Computed values

Crystal & Symmetry & Case & Theory & Result & experiment \\
\hline
HfZrNbS$_{6}$ & Cm & - & PBE+D3(BJ) & unit-cell edge length a 12.95 Å; length of lattice vector b 3.501 Å; lattice constant c 8.359 Å; lattice angle β of the conventional cell 105.2 deg & - \\
rock salt lead selenide & - & - & DFT-PBEsol & unit-cell edge length a 6.102 Å; calculated density 8.367 g/cm^3; mean nearest-neighbour (NN) spacing 3.051 Å; mean separation ⟨d⟩ between lead and its 6 closest neighbors 3.051 Å & a = 6.147 Å (300 K), density = 8.15 g/cm³ (cubic) \\
InGaAlAs3 & P1 & - & DFT-PBE & unit-cell edge length a 4.164 Å; length of lattice vector b 7.217 Å; lattice constant c 11.02 Å & - \\
ordered WS$_{1.5}$Se$_{0.5}$ & P3m1 & $\mathrm{Ta_{W}}$ center (next to 3 S and 3 Se), substituted fraction x = 1/8 & PBE+D3(BJ) & unit-cell edge length a 3.208 Å; lattice constant c 12.18 Å; average nearest-neighbor distance at the 6-coordinate dopant site 2.492 Å; change in average atomic volume 0.572 % & - \\
NaCl-type barium telluride & - & - & DFT (LDA) & unit-cell edge length a 6.874 Å & a = 6.99 Å (rock-salt, 298 K) \\
CsOs$_{2}$O$_{6}$ & C2 & - & DFT-r2SCAN & unit-cell edge length a 10.15 Å; length of lattice vector b 10.15 Å; lattice constant c 10.14 Å & - \\
TaNbC & P3m1 & $\mathrm{B_{C}}$ center, substituted fraction x = 1/9 & DFT-PBEsol & unit-cell edge length a 3.106 Å; lattice constant c 4.942 Å; average nearest-neighbor distance at the 6-coordinate dopant site 2.212 Å; change in average atomic volume 0.513 % & - \\
HfC (hafnium carbide) & I4/mmm & $\mathrm{N_{C}}$ center, 12.5% N doping, +1% biaxial strain in the (001) plane & DFT-PBEsol & unit-cell edge length a 3.289 Å; lattice constant c 4.569 Å; average nearest-neighbor distance at the 6-coordinate dopant site 2.318 Å; change in average atomic volume -0.370 % & - \\
V3MoCo4Si4 & P-43m & - & DFT-PBE & unit-cell edge length a 5.450 Å & - \\
SnGeSb4Te8 & Cm & - & rev-vdW-DF2 & unit-cell edge length a 27.79 Å; length of lattice vector b 4.321 Å; lattice constant c 7.495 Å; calculated density 6.298 g/cm^3; mean nearest-neighbour (NN) spacing 3.000 Å; lattice angle β of the conventional cell 95.25 deg & - \\
WMoSe2Te2 & P-6m2 & Bi substituting for Te, 1 in 8 & rev-vdW-DF2 & unit-cell edge length a 3.390 Å; lattice constant c 13.78 Å; average nearest-neighbor distance at the 3-coordinate dopant site 2.881 Å; change in average atomic volume -0.086 % & - \\
TaWMoN$_{3}$ & R3 & $\mathrm{Mn_{Mo}}$ center, substituted fraction x = 1/4 & DFT-PBEsol & unit-cell edge length a 4.985 Å; lattice constant c 8.493 Å; average nearest-neighbor distance at the 6-coordinate dopant site 2.222 Å; change in average atomic volume -0.681 % & - \\
Cs$_{2}$FI & P4/mbm & - & DFT-PBEsol & unit-cell edge length a 8.704 Å; lattice constant c 4.141 Å; calculated density 4.358 g/cm^3; mean nearest-neighbour (NN) spacing 3.101 Å; shortest interatomic distance d$_{min}$ 2.841 Å & - \\
BaHgPb & C2/m & $\mathrm{Sr_{Ba}}$ center, dopant: Sr, 25% & DFT-PBEsol & unit-cell edge length a 11.97 Å; length of lattice vector b 5.197 Å; lattice constant c 8.346 Å; average nearest-neighbor distance at the 16-coordinate dopant site 3.821 Å; change in average atomic volume -1.650 % & - \\
fct iron platinum & - & - & DFT-PBEsol & unit-cell edge length a 2.683 Å; lattice constant c 3.721 Å; calculated density 15.56 g/cm^3; mean nearest-neighbour (NN) spacing 2.657 Å; shortest interatomic distance d$_{min}$ 2.657 Å & a = 2.722, c = 3.7 Å (diffraction); FePt (tetraferroplatinum, tetragonal, P4/mmm): density = 15.16 g/cm³ \\
VSi & Amm2 & - & DFT-PBE & unit-cell edge length a 3.884 Å; length of lattice vector b 2.985 Å; lattice constant c 4.552 Å; calculated density 4.972 g/cm^3; mean nearest-neighbour (NN) spacing 2.531 Å; shortest interatomic distance d$_{min}$ 2.531 Å & - \\